Compound, Symmetry, observed, Method, Remark, Result
CoPtO4, "P2/m, monoclinic", -, r²SCAN, -, heat of formation -0.85 eV per atom
CsLaSe2, "R-3m, rhombohedral", -, r2SCAN+rVV10, -, atomic volume 35.7 A^3/atom
MgWRh6, Fm-3m, -, r²SCAN, -, density ρ 12.18 g/cm³; energy relative to competing phases 3 meV/atom; cohesive energy E_c 5.56 eV per atom; total density of states (TDOS) at E_F 0.62 per eV per atom
ZnP2O6, "C2, monoclinic", -, G0W0 with the Bethe-Salpeter equation (from r2SCAN), -, lowest zero-momentum exciton energy E_X (G0W0/BSE) 7.69 eV; computed exciton binding energy included in the optical gap 1.09 eV
AgCuS, "Cmcm, orthorhombic", density = 6.26 g/cm³ (stromeyerite), r²SCAN, -, density ρ 5.85 g/cm³; energy relative to competing phases 22 meV/atom; cohesive energy E_c 3.41 eV per atom
TlDy2SCl5, "C2/c, monoclinic", -, PBE, 4f moments left out, magnetic moment 0.00 μ_B/atom
RbPb, "C2/c, monoclinic", -, HSE06, -, computed minimum direct band gap 0.89 eV
Na3Mo2Br9, "Cm, monoclinic", -, r2SCAN+rVV10, -, heat of formation -1.15 eV per atom
Ag2FeCl4, "I-42m, tetragonal", -, r2SCAN+U+rVV10, -, computed minimum direct band gap 2.55 eV
LuMgAu, "P-62m, hexagonal", -, r²SCAN, -, bulk modulus B_0 83 GPa
Nb2CoRhB2, "P21/m, monoclinic", -, r²SCAN, -, heat of formation -0.56 eV per atom
SrAu2Ge2, "P4/nmm, tetragonal", SrAu2Ge2 (I4/mmm): volume = 21.05 Å³/atom (diffraction), r²SCAN, -, atomic volume 21.5 A^3/atom
SrBiO2Br, Cmcm, -, vdW-DF3-opt2, -, magnetic moment 0.00 μ_B/atom
Th2ReC3, "Immm, orthorhombic", -, r²SCAN, -, bulk modulus B_0 187 GPa
2H delafossite CuCrO2, -, "CuCrO2 (delafossite 3R, R-3m): formation enthalpy = -670.8 kJ/mol (powder, 298 K, third-law analysis of literature emf data with measured heat capacity)", r2SCAN+U, -, heat of formation -1.75 eV per atom
Pt3Ga, "P4/mbm, tetragonal", -, r²SCAN, -, density ρ 18.17 g/cm³; energy relative to competing phases -41 meV/atom; cohesive energy E_c 5.45 eV per atom; total density of states (TDOS) at E_F 0.54 per eV per atom